Computed values

BaLaCuS4 in I4mm; hybrid DFT (HSE06); DOS near EF (about ±0.2 eV): 0.262 states/eV per atom; Voigt–Reuss–Hill shear modulus: 18.14 GPa; Young's modulus (Voigt–Reuss–Hill average): 50.13 GPa; stiffness matrix element C11: 105.0 GPa; stiffness matrix element C12: 58.15 GPa; stiffness matrix element C13: 49.15 GPa
wurtzite indium(III) phosphide, -0.75% uniaxial strain along [1-100]; DFT (PBEsol) (remark: without LO-TO splitting); top zone-centre optical mode: 327 cm-1; vs experiment: unstrained InP (zinc blende (B3), F-43m): highest zone-centre phonon = 306.9 cm⁻¹ (confocal micro-Raman)
B2Cl3I3 in P-6; r2SCAN+D3(BJ); mean atomic volume: 35.3 Å^3/atom
beta-lead(IV) oxide; DFT (PBEsol); mean atomic volume: 14.2 Å^3/atom; vs experiment: volume = 13.88 Å³/atom (diffraction)
CdAsP in C2; r2SCAN-L; calculated smallest valence-to-conduction band gap at the same k-point: 1.321 eV
Heusler CrFe2Ga in Fm-3m; AM05; DOS near EF (about ±0.2 eV): 1.131 states/eV per atom; mean magnitude of the group velocity on the Fermi surface: 1.179 10⁵ m/s; spin polarisation of the electronic states near the Fermi level: 78.60 %; largest on-site spin moment: 1.157 Bohr magnetons
Ru2SiP in P4/mmm; PET-MAD-S 1.6 (machine-learned potential); bulk modulus: 249 GPa
ZnLa2 in Cmcm; optB86b-vdW (remark: doubtful: it includes the strain energy of another functional's geometry); E_form: -0.20 eV per atom